Computed values

| compound | symmetry | case | functional | result | measured |
|---|---|---|---|---|---|
| chalcopyrite copper thiogallate | I-42d | - | DFT-r2SCAN | hole mass (harmonic mean over directions) 0.453 m_e; shear modulus (Hill average) 38.18 GPa; Young's modulus (Hill average) 99.82 GPa; elastic constant C11 116.6 GPa; elastic constant C12 69.40 GPa | hole mass 0.69 m_e (single crystal, Hall-effect analysis) |
| Al3In3P4As2 | P3m1 | +3% biaxial strain in the (0001) plane, other dimensions held | PBEsol+D3 | hole mass (harmonic mean over directions) 0.187 m_e | - |
| Zr6N6TeS2 | P-31m | - | mBEEF | volume 15.3 Å³/atom | - |
| SrSnO3 | Imma | -2% biaxial strain in the (100) plane | LMBJ | computed band gap 3.92 eV | unstrained SrSnO3 (perovskite, Pnma): optical gap 4.06 eV |